First-principles data

ωB97X-D3(BJ) predicts that the gas-phase abstraction pathway from GeH4 + CH3 to GeH3 + CH4 has a C-H distance (new bond in the second product) of 1.10 Å, a C-H Mayer bond order (new bond in the second product) of 1.00 and a Hirshfeld charge on the C in the second product of -0.17 e.
HSE06 on r2SCAN geometries gives an O atom (neighbours Ga at 1.82 Å (which has 4 O), Ga at 1.84 Å (4 O), Ga at 2.04 Å (4 O); 2.53 Å from the defect) at an O vacancy holding two H (charge 0; as two H on metals; the missing O was bonded to 3 Ga; nearest metals Ga at 1.8 Å, Ga at 1.8 Å, Ga at 2.5 Å, Ga at 3.1 Å and Ga at 3.5 Å) in Ga2O3 (amorphous) (remark: such values missed their lab check; a learned potential made the glass) a quadrupole coupling C_Q of ¹⁷O of 5.71 MHz and a field-gradient asymmetry η of 0.73.
r2SCAN predicts that H interstitial in 1:1:4 (In:Ga:Zn) amorphous In-Ga-Zn oxide (156-atom model no. 2, E_F = E_CBM, chemical potential from ½H2) (remark: a learned potential made the glass; not checked against measurements) has a formation energy at the most stable site (charge +1) of -1.34 eV and a formation energy at the most stable site (charge -1, counting only the hydride at -1) of 0.92 eV.
r2SCAN gives near-interface oxygen vacancy in a-Al2O3/a-InGaZn4O7 (0.2 Å into the amorphous InGaZn4O7 from interface 2, total charge +2, reaction: H in the O vacancy + H on a nearby anion → the vacancy + H2) (remark: one path at one site in one model; only H's modes are counted; not checked against measurements) a zero-point correction to the forward barrier (with hydrogen) of -0.111 eV, a zero-point correction to the forward barrier (with deuterium) of -0.079 eV, a zero-point correction to the reverse barrier (with hydrogen) of 0.002 eV, a zero-point correction to the reverse barrier (with deuterium) of 0.001 eV, a zero-point correction to the reaction energy (with hydrogen) of -0.113 eV and a zero-point correction to the reaction energy (with deuterium) of -0.080 eV.
harmonic transition-state theory on rev-vdW-DF2 predicts that the surface reaction Ta(NH)Br4* → TaBr4* + NH* on the N termination of ε-phase TaN(10-11) (remark: this method missed its lab check on barriers; the barrier may be too low, as DFT didn't follow the whole path) has a log10 of the forward rate constant in s⁻¹ (200 °C) of 1.4, a log10 of the forward rate constant in s⁻¹ (300 °C) of 3.4, a log10 of the forward rate constant in s⁻¹ (400 °C) of 4.7 and a log10 of the backward rate constant in s⁻¹ (300 °C, per site at unit coverages) of -1.7.
HSE06 on r2SCAN geometries predicts that an O atom (bonded to 1 In, 1 Ga and 1 Zn; to 1 In and 2 Zn without the defect; 2.78 Å from the defect) at an O vacancy holding one H (charge +1; as H on metal; the missing O was bonded to 1 In, 2 Ga and 1 Zn; nearest metals Ga at 1.8 Å, Zn at 1.9 Å, In at 2.6 Å, Ga at 2.9 Å and Ga at 3.3 Å) in amorphous In-Ga-Zn oxide (In:Ga:Zn = 1:3:6) (remark: such values missed their lab check; a learned potential made the glass; includes a lasting rearrangement of the glass) has a quadrupole coupling C_Q of ¹⁷O of 5.61 MHz.
r2SCAN+rVV10 on rev-vdW-DF2 geometries predicts that an ordered monolayer of the aminosilane C8H21NSi (O-H* + R-SiMe2(NMe2) → O-SiMe2R* + HNMe2, R = butyl) on OH-terminated α-cristobalite SiO2(101) (single silanols, 4.9 nm⁻²) (molecular coverage 2.45 nm⁻², 2 per periodic cell) (remark: this kind of calculation missed its lab check; such changes were mostly too negative) has a change in work function on coating (the step in the vacuum level, with no band bending) of -0.74 eV.
B2GP-PLYP-D3(BJ)//ωB97X-D3(BJ) gives the gas-phase dissociative electron attachment e⁻ + GeF3Cl → GeF2Cl + F⁻ (remark: not checked against measurements) a thermochemical threshold energy at 0 K of 1.87 eV.
CCSD(T)//ωB97X-D3(BJ) predicts that the dipolar dissociation (DD) channel e⁻ + CF2Br → F⁻ + [CFBr]⁺ + e⁻ (gas phase) (remark: not checked against measurements) has a thermochemical threshold energy at 0 K of 10.46 eV.
r2SCAN-D4//PBE0-D3(BJ) gives the gas-phase reaction SnH3(OiPr) → SnH4 + Me2CO (remark: not checked against measurements) a reaction enthalpy at 298 K of 60.9 kJ/mol.
rev-vdW-DF2 gives an ordered monolayer of the alcohol C10H5F17O (R-OH → RO* + H*, R = 1H,1H,2H,2H-perfluorodecyl, H* on a surface anion) on clean monoclinic WO3(001) (molecular coverage 1.84 nm⁻², 1 per periodic cell) (remark: protons moved, so the layer isn't quite the equation's product) a number of gauche bonds in the tails of 0 per cell, a mean number of bonds to the surface of 1 per molecule and a bond length from the molecule's O to the surface's W of 2.31 Å.
RPBE predicts that C49 HfSi2 [Cmcm] has a lattice constant a of 3.7049 Å, a lattice constant b of 14.7201 Å and a lattice constant c of 3.6765 Å. As measured, HfSi2 (Cmcm) has a = 3.672, b = 14.57, c = 3.641 Å (diffraction, on the paper's own axes).
HSE06-D3(BJ)//r2SCAN+rVV10 predicts that the reaction SnH4(g) + H* → SnH3* + H2(g) (exchange with a surface group; the two bonds swap partners) at a surface Ge atom next to Si on H-covered Si(001)-2×1 (2.36 nm² cell) (remark: not checked against measurements) has an activation barrier (from the adsorbed state) of 1.82 eV, a transition-state energy (relative to the separated reactants) of 1.46 eV, a reverse barrier (from the adsorbed products) of 2.30 eV and an overall barrier (largest rise from any state to a later one, desorption included) of 1.82 eV.
HSE06-D3(BJ)//r2SCAN+rVV10 gives tetrakis(dimethylamido)zirconium adsorbed on a-HfO2 with a surface OH coverage of 6.7 per nm² (lateral cell area: 1.19 nm²) (remark: not checked against measurements; one patch of a glass that a learned potential made) a molecular adsorption energy (negative if bound) of -1.18 eV.
HSE06 on r2SCAN geometries gives an O atom (bonded to 3 In at 2.02 to 2.39 Å) in a-InGaO (In:Ga = 2:1) (pristine structure from quench run 1) (remark: such values missed their lab check; a learned potential made the glass) a quadrupole coupling C_Q of ¹⁷O of 5.81 MHz.
LAK on r2SCAN geometries gives an O atom (bonded to 1 In and 2 Ga at 1.84 to 2.24 Å) in In-Ga-Zn oxide (amorphous, 1:2:1 metal atomic ratio) (pristine structure from quench run 3) (remark: such values missed their lab check; a learned potential made the glass) a quadrupole coupling C_Q of ¹⁷O of 5.12 MHz.